Task: estimate the PET-OMAD-S (machine-learned potential) result for InGaAl3Sb5 (Imm2).
Answer: volume 30 A^3/atom

Task: estimate the MACE-MPA-0 (machine-learned potential) result for Ba3Mg4O7 (Immm) (remark: doubtful: it relaxed to a cell whose proportions differ from the given one's by over 8%).
Answer: volume 19 A^3/atom

Q: What does BLYP+SOC give for CuIn2PSe2 (I-4m2) (at 2 GPa)?
A: The volume is 26 A^3/atom.

Task: estimate the DFT-r2SCAN result for CsCuC2 (P4_2/mmc).
Answer: volume 28 A^3/atom

Q: What does r²SCAN-L give for V2Sn (I4/mmm) (at 9 GPa)?
A: The volume is 15 A^3/atom.

Q: What does HSE12 give for Ti2Sn (P6_3/mmc) (+3% biaxial strain in the (0001) plane)?
A: The volume is 19 A^3/atom.
In the lab, unstrained Ti2Sn (P63/mmc) shows a volume of 17.81 Å³/atom (diffraction).

Q: What does optB86b-vdW give for Ga2Sb (P6_3/mmc) (+2.4% uniaxial strain along [0001])?
A: The volume is 22 A^3/atom.

Task: estimate the HISS result for Ti6Nb2VZn3 (Cmmm) (-2.4% biaxial strain in the (001) plane).
Answer: volume 16 A^3/atom

Q: What does vdW-DF3-opt1 give for Nb3Rh (Fm-3m)?
A: The volume is 16 A^3/atom.
In the lab, Nb3Rh (Pm-3n) shows a volume of 16.73 Å³/atom (diffraction).

Q: What does r²SCAN-L give for Sc2Ag3 (I4/mmm)?
A: The volume is 19 A^3/atom.

Task: estimate the DFT-r2SCAN result for HgMg5S3Se3 (P3m1).
Answer: volume 25 A^3/atom

Q: What does optB88-vdW give for zinc-blende ZnSe (F-43m) (at 0.5 GPa)?
A: The volume is 24 A^3/atom.
When ZnSe (F-43m) at ambient pressure is measured, the volume is 22.76 Å³/atom (diffraction).

Task: estimate the PET-MAD-S 1.6+D3(BJ) (machine-learned potential) result for NaO (P4_2/mnm) (remark: doubtful: it relaxed to a cell whose proportions differ from the given one's by over 8%).
Answer: volume 14 A^3/atom
Measurements on NaO (P-62m) find a volume of 12.40 Å³/atom (diffraction).

Q: What does DFT-HSE06 give for Cu2GeTe3 (Imm2) (+1% biaxial strain in the (010) plane)?
A: The volume is 27 A^3/atom.

Task: estimate the DFT-r2SCAN result for MnFeNiGa (F-43m) (at 2.5 GPa).
Answer: volume 12 A^3/atom

Q: What does rev-vdW-DF2 give for Rb2PdOSe (Imm2)?
A: The volume is 24 A^3/atom.